DFT results

As measured, unstrained CaCl2 (Pnnm) has a band gap of 10.5 eV (single crystal, XPS and quantum yield).
Task: estimate the GW (G0W0 from PBEsol) result for hydrophilite (CaCl<sub>2</sub>) (+2% biaxial strain parallel to (100)).
Answer: calculated direct band gap 8.210 eV

As measured, unstrained AgCl (Fm-3m) has a band gap of 3.0 eV.
Q: What does LDA give for rock-salt AgCl in Fm-3m ([001] axis strained uniaxially by +3%)?
A: The calculated bandgap energy is 0.5 eV.

Task: estimate the LDA (VWN) result for orthorhombic SnSe in Pnma ([010] axis strained uniaxially by +1.5%).
Answer: conduction-band effective mass 0.13 m0

Task: estimate the PBE result for Al<sub>4</sub>Ga<sub>3</sub>As<sub>7</sub> in R3m (applied [1-100]–[0001] shear of +1.5%).
Answer: conduction-band effective mass 0.06 m0

Q: What does MACE-MPA-0 (machine-learned potential) give for PtPdNi<sub>2</sub> in C2/m?
A: The cell volume per atom is 13 Å³ per atom.

Q: What does LDA give for ScInC3N6 in R3c (remark: doubtful: it includes the strain energy of another functional's geometry)?
A: The ΔE<sub>f</sub> is -0.6 eV per atom.

Task: estimate the r2SCAN result for a freestanding sheet of PbBi<sub>2</sub>Se<sub>4</sub> (uniaxially strained in-plane by +3%, normal to a shortest lattice vector, remaining dimensions unchanged).
Answer: hole effective mass m<sub>h</sub>* harmonically averaged over directions 0.838 m0, E(ε) − E(0) 5.367 meV per atom and uniaxial membrane stress (negative in compression) 2.653 N/m

Q: What does r2SCAN give for GeSb<sub>2</sub>SeTe<sub>3</sub> in Imm2 (at p = 3 GPa)?
A: The cell volume per atom is 29 Å³ per atom.

Q: What does PBE give for Fe<sub>2</sub>Pt<sub>3</sub>Ni<sub>3</sub> in Pmmm (remark: doubtful: it includes the strain energy of another functional's geometry)?
A: The ΔE<sub>f</sub> is -0.2 eV per atom.

Task: estimate the LDA result for Ba<sub>3</sub>W<sub>2</sub>O<sub>9</sub> in R-3c.
Answer: conduction-band effective mass 2.54 m0

In experiments on MnP (Pnma), the volume is 12.34 Å³/atom (diffraction).
Q: What does MACE-MPA-0 (machine-learned potential) give for MnP in Pnma?
A: The cell volume per atom is 11 Å³ per atom.

Task: estimate the PBE result for SrZrO3 in Pnma (+0.75% uniaxial strain along [010]).
Answer: calculated bandgap energy 3.8 eV

Task: estimate the PBEsol result for Cd2SSe in R-3m.
Answer: electronic DOS in a window of about ±0.2 eV centered on the Fermi energy 0.231 states/eV per atom, average electron speed at the Fermi level 3.191 10⁵ m/s, Voigt–Reuss–Hill shear modulus 33.64 GPa, Young's modulus (Voigt–Reuss–Hill average) 88.20 GPa, elastic stiffness c11 119.6 GPa and elastic stiffness c12 55.47 GPa

Q: What does PBE give for BaNiS<sub>2</sub> in P4/nmm ([001] axis strained uniaxially by +1%)?
A: The calculated bandgap energy is 0.0 eV.

Task: estimate the EAM (force field) result for FeCoNi in P2/m.
Answer: cell volume per atom 11 Å³ per atom

Q: What does PBE give for ordered Hf<sub>0.75</sub>Zr<sub>0.25</sub>O<sub>2</sub> in I-42m (+1% biaxial strain parallel to (001))?
A: The conduction-band effective mass is 0.85 m0.